1T-HfSe2 (No. 164)
functional: PET-MAD-S 1.6+D3(BJ) (machine-learned potential)
remark: without LO-TO splitting
highest optical phonon frequency at Γ: 230 cm^-1

cubic HgPd2Ti (No. 225), on the lattice of TiPd2Zn
functional: MS2
density of states within about 0.2 eV of the Fermi energy: 0.655 states/eV per atom
average v_F: 4.300 10⁵ m/s

rhombohedral VTaLi2O6 (No. 146), on the lattice of Li2TaNbO6
functional: r2SCAN
calculated direct gap E_g,dir: 2.789 eV

orthorhombic Cu2GeSe3, -0.5% biaxial strain in the (001) plane
functional: r2SCAN
density of states within about 0.2 eV of the Fermi energy: 0.123 states/eV per atom
strain energy E_s: 0.308 meV per atom
avg. in-plane stress (+ = tension): -0.396 GPa

Ta3Mo2VC6 (Pm)
functional: SevenNet-0 (machine-learned potential)
mean atomic volume: 10.7 Å^3/atom

rock-salt VC (No. 225)
functional: optB86b-vdW
c44: 193.9 GPa
VRH Poisson's ratio: 0.216
longitudinal wave velocity of the polycrystalline aggregate: 10.20 km/s
polycrystalline shear wave velocity: 6.138 km/s
Debye temperature from elastic constants: 975.8 K
measured: Poisson's ratio = 0.22 (298 K)

HfVO4 (P21/c)
functional: PBEsol
shortest interatomic distance involving V: 1.906 Å

Sn2GeS3 (P-3m1)
functional: PET-MAD-S 1.6 (machine-learned potential)
bulk modulus B: 56 GPa

calcite-type AlBO3 (R-3c)
functional: PBE
directionally averaged hole effective mass (harmonic mean): 1.292 m_e

trigonal CuMgO2 (No. 156)
functional: PBE+U
density of states within about 0.2 eV of the Fermi energy: 0.184 states/eV per atom
spin polarisation of the electronic states near the Fermi level: -86.90 %
highest spin magnetic moment among all atomic sites: 0.801 μ_B

tetragonal ordered Zr0.5Ti0.5CoAs (No. 115)
functional: r2SCAN
remark: without LO-TO splitting
highest optical phonon frequency at Γ: 296 cm^-1

WMoTe4 (P-3m1), -2% uniaxial strain along [0001]
functional: rev-vdW-DF2
mean transverse normal strain: 0.182 %

monoclinic ordered Mg0.5Zn0.5GeO3 (No. 8)
functional: PBEsol
CBM effective mass: 0.29 m_e

NaCl-type LaTe
functional: PBE
mean atomic volume: 34.1 Å^3/atom
measured: volume = 33.11 Å³/atom (diffraction)

C15 Co2Nb (No. 227), -2.25% biaxial strain in the (110) plane
functional: PBE
mean atomic volume: 12.3 Å^3/atom
measured: unstrained Co2Nb (Fd-3m): volume = 12.95 Å³/atom (diffraction)

trigonal Ge2C (No. 156)
functional: r2SCAN+rVV10
calculated electronic band gap: 0.00 eV

rhombohedral ordered Mo0.25W0.75S2 (No. 160), -2.25% biaxial strain in the (0001) plane, other dimensions held
functional: HSE06
calculated electronic band gap: 1.45 eV
measured: Mo0.25W0.75S2 (R3m): band gap = 2.27 eV (nanostructure, 1 layer, 295 K, scanning tunnelling spectroscopy)

1T-VS2, on the lattice of TaS2
functional: vdW-DF-C09
net magnetization: 0.27 μ_B/atom

sulvanite NbCu3S4
functional: TPSS
heat of formation: -0.51 eV per atom

SbVSe4, nanosheet, +1.6% uniaxial strain in its plane, at right angles to a shortest lattice vector, other dimensions held
functional: LDA
density of states within about 0.2 eV of the Fermi energy: 0.481 states/eV per atom
highest spin magnetic moment among all atomic sites: 0.000 μ_B
strain energy E_s: 2.492 meV per atom
uniaxial membrane stress (negative in compression): 1.125 N/m

ordered TiS1.5Se0.5, nanosheet, -1% uniaxial strain along a shortest lattice vector
functional: r2SCAN
ionisation energy: 6.29 eV

Mn2Ni4HgGe (R-3m)
functional: LDA
density of states within about 0.2 eV of the Fermi energy: 0.655 states/eV per atom
spin polarisation of the electronic states near the Fermi level: -18.46 %
highest spin magnetic moment among all atomic sites: 3.107 μ_B

bronze-phase TiO2, +2.4% biaxial strain in the (010) plane, other dimensions held
functional: PBEsol
remark: doubtful
directionally averaged hole effective mass (harmonic mean): 4.227 m_e
measured: unstrained TiO2 (anatase, I41/amd): hole mass = 0.8 m_e

tetragonal VTaS8 (No. 89)
functional: MS2
remark: doubtful: it includes the strain energy of another functional's geometry
heat of formation: -0.53 eV per atom